First-principles data

orthorhombic YSeF in Cmcm, #63 by HSE06 -> calculated band gap 3.41 eV
tetragonal Hg4BeSe5 in I-4, #82 by HSE06 -> calculated band gap 0.62 eV
hexagonal In2Si4O9 in P63/m, #176 by HSE06 -> calculated band gap 3.27 eV
triclinic CuTaS3 in P-1, #2 by HSE06 with spin-orbit coupling -> calculated band gap 0.56 eV; vs experimental value: CuTaS3 (Pnma): optical gap = 1.0 eV (roughly, at an unstated temperature, by diffuse reflectance, on a powder)
triclinic PtTi8Ge16O47 in P1, #1 by HSE06 -> calculated band gap 3.40 eV
orthorhombic Ca2LaMg2Ge2O8(AsO4) in Ibca, #73 by HSE06 -> calculated band gap 4.98 eV
cubic BaPb6Bi in Fm-3m, #225 by r²SCAN+rVV10 -> calculated band gap 0.00 eV
orthorhombic BaClF in Pnma, #62 by HSE06 -> calculated band gap 7.18 eV